Calculated properties

compound & space group & case & theory & result & experiment \\
\hline
GaAl6BN8 & P-4m2 & +2% biaxial strain in the (001) plane, other dimensions held & PBEsol & calculated smallest direct gap 2.959 eV & - \\
NaBa2AgBr6 & R3 & at 1 GPa & rev-vdW-DF2 & calculated smallest direct gap 2.869 eV & - \\
V$_{2}$WO$_{8}$ & Cm, No. 8 & - & MS-PBEl & calculated smallest direct gap 1.901 eV & - \\
Mg$_{2}$SiO$_{4}$ (magnesium orthosilicate) & I$\bar{4}$2d, No. 122 & at 3 GPa & TASK & calculated smallest direct gap 7.756 eV & Mg2SiO4 (forsterite, olivine, Pnma) at ambient pressure: band gap 8.8 eV (approximate) \\
4H-silicon carbide & - & at 15 GPa & HSE12s & calculated smallest direct gap 4.493 eV & SiC (3C, F-43m) at ambient pressure: smallest direct gap 6.0 eV (298 K) \\
zinc-blende ZnSe & F-43m & at 2 GPa & N12-SX & calculated smallest direct gap 2.614 eV & ZnSe (cubic, F-43m) at ambient pressure: band gap 2.8 eV \\
ZnTeO$_{4}$ & P2/c, No. 13 & at 12 GPa & HSE06 & calculated smallest direct gap 3.529 eV & - \\
cubic tin dioxide & Pa$\bar{3}$, No. 205 & -0.5% uniaxial strain along [111] & HSE06 & calculated smallest direct gap 2.789 eV; energy relative to the unstrained cell 0.276 meV/atom; uniaxial stress, positive in tension -1.616 GPa & unstrained SnO2 (P42/mnm): band gap 3.6 eV (300 K, optical) \\